With r2SCAN, we obtain for K3SbFe2O6 [C2/m] a largest spin moment on one atom of 3.650 μB.
With AM05, we obtain for Ca<sub>3</sub>Pb [Pm-3m] (under uniaxial strain of -1.6% in the [001] direction) a mean Fermi velocity of 2.558 10⁵ m/s.
With PBE, we obtain for LiAg<sub>2</sub>Sb [Fm-3m] (remark: without LO-TO splitting) a top optical phonon of 224 cm⁻¹.
With r²SCAN+D3(BJ), we obtain for CsCl-type cesium bromide [Pm-3m] a volume of 39 Å³ per atom.
Calculations on HfGe2 [Cmcm] with r2SCAN yield a longest distance from Ge to its first shell of neighbours of 2.864 Å.
With GFN1-xTB (tight binding), we obtain for ordered MoS<sub>0.75</sub>Se<sub>1.25</sub> [Pm] (under uniaxial strain of -1% in the [100] direction) (remark: doubtful: it relaxed to a cell whose proportions differ from the given one's by over 8%) a mean electron mass of 0.91 electron masses.
Calculations on Ga2SeS [P3m1] with HSE06@PBE yield a computed band gap of 1.9 eV.
With PW91, we obtain for Mg2MoN2I [P-6m2] a density of states within about 0.2 eV of the Fermi level of 0.442 states/eV per atom.
Calculations on WReS<sub>4</sub> [P-3m1] with r2SCAN (remark: doubtful: it includes the strain energy of another functional's geometry) yield an energy of formation of -0.6 eV per atom.
Calculations on BZT (barium zinc tantalate) with WC yield a mean electron mass of 0.78 electron masses.
Calculations on MnRh2O4 [Fd-3m] with PBE0 yield a computed smallest direct gap of 3.533 eV and a largest spin moment on one atom of 4.050 μB.
Calculations on Chevrel-phase NaMo<sub>6</sub>Se<sub>8</sub> ((10-10) biaxial strain, ε = +2%) with MACE-MPA-0 (machine-learned potential) yield a volume of 22 Å³ per atom. As measured, unstrained NaMo6Se8 (R-3) has a volume of 20.66 Å³/atom (300 K, diffraction).
With PET-OMat-S+D3(BJ) (machine-learned potential), we obtain for rock-salt sodium bromide ((001) biaxial strain, ε = -1.2%) a volume of 25 Å³ per atom. Experiment gives unstrained NaBr (Fm-3m) a volume of 26.65 Å³/atom (305 K, diffraction).
With MACE-MPA-0 (machine-learned potential), we obtain for Sr<sub>2</sub>ScNbO<sub>6</sub> [Amm2] a bulk modulus of 123 GPa.
With PBEsol, we obtain for hcp cadmium metal a volume of 21 Å³ per atom. As measured, it has a volume of 21.59 Å³/atom (diffraction).
Calculations on CaCuO<sub>2</sub> [P4/mmm] (ε<sub>biax</sub> = +3.6% in the (001) plane, all other strains zero) with PBE yield a density of states within about 0.2 eV of the Fermi level of 0.243 states/eV per atom, a mean Fermi velocity of 5.243 10⁵ m/s, an energy relative to the unstrained cell of 38.99 meV/atom and a mean in-plane stress, positive in tension of 13.03 GPa.